revPBE run on rock-salt AgCl in Fm3̄m finished: electronic permittivity = 4.65 [expt.: electronic permittivity 4]
DFT-HSE06 run on BeTe in F4̄3m finished: electronic permittivity = 6.81 [expt.: electronic permittivity 6.9]
DFT-HSE06 run on wurtzite AlN in P63mc, on the r2SCAN structure (remark: on the structure from r²SCAN) finished: electronic permittivity = 4.15 [expt.: electronic permittivity 4.6]
B3LYP run on scheelite-type LiGdF₄ finished: electronic permittivity = 2.22
r2SCANh run on olivine LiMgPO₄ finished: electronic permittivity = 2.54
HSEsol run on Ba2GdNbO6 in I4/m finished: electronic permittivity = 4.32
DFT-PBEsol run on CsCl-type TlCl finished: electronic permittivity = 5.84 [expt.: electronic permittivity 5.1 (CsCl type, infrared reflectivity oscillator fit)]
r2SCAN with independent particles and HSE06's gap run on NaCl-type LiH, based on the r2SCAN crystal structure finished: electronic permittivity = 3.67 [expt.: electronic permittivity 3.6 (low temperature)]
revPBE run on rhombohedral Bi₂Te₃ (remark: it relaxed far from the starting structure) finished: electronic permittivity = 13.4 [expt.: electronic permittivity 85 (single crystal, in the basal plane, infrared optics)]
DFT (LDA) run on calciotantite (CaTa₄O₁₁) finished: electronic permittivity = 5.18
DFT-r2SCAN run on Li₃BO₃ in P2₁/c, using r2SCAN+D4 cell and atomic positions finished: electronic permittivity = 2.54
PBEsol+U run on EuWO₄ in I4₁/a (remark: on the crystal relaxed again in that, with a U of 8.8 eV on Eu and 6.2 eV on W) finished: electronic permittivity = 3.97 [expt.: electronic permittivity 3.24 (scheelite type)]
r2SCAN+rVV10 with independent particles and G0W0's gap run on sylvite (KCl), r2SCAN+rVV10 optimized structure finished: electronic permittivity = 2.19 [expt.: electronic permittivity 2.13 (rock-salt, square of optical refractive index)]
revPBE+D3 run on cubic perovskite SrGeO₃ finished: electronic permittivity = 5.10
r2SCANh run on chalcopyrite ZnSiAs₂ finished: electronic permittivity = 10.2 [expt.: electronic permittivity 10.308 (in the basal plane)]
r2SCAN0 run on CaGa₂O₄ in Pna2₁ finished: electronic permittivity = 2.99
DFT-HSE06 run on CoTa₂O₆ in P4₂/mnm, structure relaxed with r2SCAN+D3 (remark: on the structure from r²SCAN+D3) finished: electronic permittivity = 4.81
revPBE run on Ca₃Al₂Si₃O₁₂ in Ia3̄d finished: electronic permittivity = 3.22
r2SCAN with independent particles and HSE06's gap run on MgGa2S4 in C2/c, on the r2SCAN structure finished: electronic permittivity = 5.21
HSEsol run on cubic ScF₃ finished: electronic permittivity = 2.03
DFT (LDA) run on TlTiO(PO₄) in Pna2₁ finished: electronic permittivity = 4.65
DFT-PBE run on rock-salt LiBr finished: electronic permittivity = 3.41 [expt.: electronic permittivity 3.16 (293 K)]
DFT-PBE run on wulfenite (PbMoO₄) finished: electronic permittivity = 5.07
DFT-r2SCAN run on rhombohedral B₄C in R3̄m finished: electronic permittivity = 7.84
DFT-r2SCAN run on alpha-GeSe in Pnma, r2SCAN+rVV10 optimized structure finished: electronic permittivity = 12.7
r2SCAN+D3 run on Li₂SO₄·H₂O in P2₁ finished: electronic permittivity = 2.23
BLYP run on rock-salt KI finished: electronic permittivity = 2.68 [expt.: electronic permittivity 2.7 (table mostly at 300 K)]
revPBE+D3 run on corundum (Al₂O₃) finished: electronic permittivity = 3.24 [expt.: electronic permittivity 3.1 (single crystal, 300 K)]
B3LYP run on columbite-type CaNb₂O₆ finished: electronic permittivity = 4.07
DFT-HSE06 run on cubic Na₂MoO₄ finished: electronic permittivity = 2.69
B3LYP run on monteponite (CdO) finished: electronic permittivity = 5.36 [expt.: electronic permittivity 5.4]
r2SCAN0 run on ZB InP finished: electronic permittivity = 8.47 [expt.: electronic permittivity 9.61]